1. Li$_7$Sn$_2$ (Cmmm, orthorhombic): rev-vdW-DF2 density of states within about 0.4 eV of the Fermi level 0.179 states/eV per atom
2. ordered Sn$_{0.5}$Si$_{0.5}$C (P3m1, trigonal): DFT (PBE) formation energy 0.42 eV per atom
3. ZnPbPAs (P3m1, trigonal): DFT-LDA formation energy 0.00 eV per atom
4. Nb$_2$Mn$_4$FeCo (P1, triclinic): DFT (PBE) largest spin moment on one atom 2.770 μB
5. Sr$_3$CuFe$_2$O$_6$ (P4/mmm, tetragonal): DFT (PBEsol) formation energy -1.95 eV per atom
6. alpha-Si3N4 (P31c), +1.6% uniaxial strain along [0001], other dimensions held: DFT (PBEsol) computed band gap 4.68 eV; vs observed: unstrained Si3N4 (P31c): optical gap = 5.6 eV (powder, diffuse reflectance edge)
7. Cs$_2$Pb$_2$Cl$_3$Br$_3$ (Pmmm, orthorhombic), uniaxial strain ε = +1.6% along [010]: SevenNet-0 (machine-learned potential) volume 41.0 Å³ per atom
8. InGaO$_3$ II: r2SCAN+rVV10 electron effective mass 0.22 electron masses